DFT results

Formula, Space group, System, Theory, Remark, Result, expt.
Cd2HgTe3, I-4m2, -, HSE06@PBE, "doubtful: the k-mesh, or the interpolation on it, may be too coarse", calculated band gap 0.87 eV, -
MgLa2WO6, R-3, +3.6% (11-20) biaxial strain, PBE, -, volume per atom 13.2 Å³ per atom, -
YGe2SbTe5, P3m1, at 1 GPa, rev-vdW-DF2, -, volume per atom 29.6 Å³ per atom, -
YScGa4N6, Cm, -1.6% biaxial strain in the (100) plane, PBEsol, doubtful, reciprocal of the direction-averaged inverse hole effective mass 2.219 m_0, -
Ga2AlP3, P3m1, -, GW (G0W0@PBEsol), -, calculated band gap 2.11 eV, -
MnCoNi6, R-3m, under 4 GPa pressure, PBEsol, -, volume per atom 10.5 Å³ per atom, -
TiVGeSi3, C2, under uniaxial strain of -2.4% in the [100] direction, PBE, -, unit-cell parameter a 4.644 Å; lattice constant b 8.263 Å; c 4.874 Å; calculated density 5.158 g/cc; mean nearest-neighbor separation 2.523 Å; shortest center-to-vertex distance in the Ti coordination polyhedron 2.540 Å, -
A15 Ta3Sn, -, -, MACE-MPA-0 (machine-learned potential), -, volume per atom 18.6 Å³ per atom, volume 18.36 Å³/atom (diffraction)
L12 Pt3Ni, -, -, LDA, -, calculated density 19.43 g/cc; mean nearest-neighbor separation 2.690 Å; unit-cell parameter a 3.804 Å; mean bond length between the Ni site and its 12 nearest neighbours 2.690 Å, -
PbSi3C4, Pmm2, -, GFN1-xTB (tight binding), -, reciprocal of the direction-averaged inverse hole effective mass 1.342 m_0; arithmetic mean of the Voigt and Reuss shear moduli 112.9 GPa; isotropic Young's modulus in the Voigt–Reuss–Hill (VRH) scheme 279.7 GPa; Poisson's ratio (Voigt–Reuss–Hill average) 0.239; longitudinal sound velocity vl (polycrystalline) 7.621 km/s, -
NiPdSi2, P21, -, PBE, doubtful: it includes the strain energy of another functional's geometry, formation energy per atom -0.32 eV atom⁻¹, -
Ni3Cd3AlAs, Pmm2, under 2.5 GPa pressure, PET-OMat-S (machine-learned potential), -, volume per atom 15.7 Å³ per atom, -